{"formula": "RbAgTa2O6", "sg": "Fm-3m", "xc": "DFT (r2SCAN)", "ρ_calc [g/cc]": 8.48, "atomization energy per atom [eV atom⁻¹]": 6.18}
{"formula": "tetragonal RbInH₂", "sg": "I4/m", "xc": "DFT (r2SCAN)", "ρ_calc [g/cc]": 2.90, "signed distance to the hull of all other phases (positive above) [meV atom⁻¹]": 58, "atomization energy per atom [eV atom⁻¹]": 2.14}
{"formula": "orthorhombic LiMnO₂ (lithium manganese dioxide)", "sg": "Pnma", "experiment": "LiMnO2 (Pmmn): volume = 9.23 Å³/atom (diffraction)", "xc": "r2SCAN+U+rVV10", "volume [Å³/atom]": 9.0}
{"formula": "cubic NpPd₂", "sg": "Fd3̄m", "xc": "DFT (PBE)", "net magnetic moment μ [Bohr magnetons per atom]": 1.40}
{"formula": "monoclinic RbMnOF", "sg": "Cc", "xc": "DFT (r2SCAN)", "ρ_calc [g/cc]": 3.98, "atomization energy per atom [eV atom⁻¹]": 4.09}
{"formula": "trigonal La₂Co₃O₉", "sg": "P3̄m1", "xc": "DFT (r2SCAN)", "volume [Å³/atom]": 11.4}
{"formula": "orthorhombic YMn₂AsN", "sg": "Cmcm", "xc": "DFT (r2SCAN)", "ρ_calc [g/cc]": 6.35, "signed distance to the hull of all other phases (positive above) [meV atom⁻¹]": 41, "atomization energy per atom [eV atom⁻¹]": 4.63, "N(E_F) [per eV per atom]": 0.40}
{"formula": "Gd4BiO4Br", "sg": "Cmmm", "xc": "r2SCAN+rVV10", "formation energy from the elements [eV atom⁻¹]": -3.11}